DFT results

crystal & symmetry & case & theory & remark & result & lab value \\
\hline
Cu₄O₃ & I4₁/amd, No. 141 & - & r2SCAN+D3(BJ)-ATM & - & density of states N(E) averaged over approximately EF ± 0.4 eV 0.166 states/eV per atom; spin polarisation in the vicinity of the Fermi level -7.71 %; largest single-site spin moment (m_max) 0.628 μB & ordered moment = 0.46 μB (single crystal, for Cu, single-crystal neutron diffraction) \\
Ru₃Rh₂Pt & P3m1, No. 156 & - & DFT-PBEsol & - & elastic modulus C33 595.5 GPa; elastic modulus C44 151.6 GPa; free-carrier plasma energy averaged over all directions 7.434 eV; ab-plane unscreened plasma frequency 8.179 eV; ωp ∥ c 5.656 eV; direction-averaged ρλ 4.903 10⁻¹⁶ Ω m² & - \\
WMoNiAl & F4̄3m, No. 216 & - & MACE-MPA-0 (machine-learned potential) & - & volume per atom 14.1 A^3/atom & - \\
NaZnAsO₄ & I4̄, No. 82 & - & DFT (LDA) & - & volume per atom 14.3 A^3/atom & - \\
Sc₃GaN₄ & Cmmm, No. 65 & biaxially strained by -1.5% in the (010) plane & DFT-r2SCAN & - & volume per atom 10.8 A^3/atom & - \\
NiC₂N₂SeS & Cm, No. 8 & - & vdW-DF2 & - & volume per atom 18.3 A^3/atom & - \\
IrAlO₄ & I4₁md, No. 109 & - & rMS-RPBEl & - & heat of formation -1.47 eV/atom & - \\
Cd₂HgZnS₄ & R3m, No. 160 & +1% [11̄00] uniaxial strain & DFT-r2SCAN & - & lowest ω_opt(Γ) (< 0 if imaginary) 24.57 1/cm & - \\
Ba₂Sn₃O₈ & C2/m, No. 12 & - & vdW-DF-cx & - & heat of formation -2.29 eV/atom & - \\
Li₂SrCaAs₂ & P3̄m1, No. 164 & - & GW (G0W0 from PBEsol) & - & computed bandgap 1.87 eV & - \\
Al₂B₃N₅ & I4̄m2, No. 119 & - & PET-MAD-S 1.6 (machine-learned potential) & - & volume per atom 7.5 A^3/atom & - \\
NbWMo4 & Cmm2 & - & DFT-r2SCAN & - & unit cell dimension a 3.171 Å; lattice parameter b 4.496 Å; c 13.49 Å; mass per unit volume 11.41 g/cm³; average nearest-neighbor distance 2.722 Å & - \\
Ga₂SbSe & R3̄m, No. 166 & - & PET-OMat-S (machine-learned potential) & - & modulus of rigidity (Hill average) 15.85 GPa; VRH-averaged elastic modulus E 43.25 GPa; elastic modulus C11 74.45 GPa; elastic modulus C12 49.37 GPa; elastic modulus C13 38.46 GPa; elastic modulus C33 77.23 GPa & - \\
Ba₃SrCo₂Pd₂N₂ & Fmmm, No. 69 & - & DFT (LDA) & doubtful: it includes the strain energy of another functional's geometry & heat of formation -0.56 eV/atom & - \\
A15 Fe & - & biaxially strained by +1.2% in the (001) plane & DFT-PBEsol & - & density of states N(E) averaged over approximately EF ± 0.2 eV 1.223 states/eV per atom; spin polarisation in the vicinity of the Fermi level 47.77 %; largest single-site spin moment (m_max) 2.167 μB; energy relative to the unstrained structure 4.634 meV per atom; average in-plane stress (tensile positive) 5.529 GPa & unstrained Fe (γ (fcc)): ordered moment = 0.7 μB (for Fe, precipitates in fcc copper, 1.5-4.6 K, neutron diffraction) \\
SiSn & P6̄m2, No. 187 & under 3 GPa pressure & DFT-r2SCAN & without LO-TO splitting & highest Γ-point phonon frequency 465 1/cm & - \\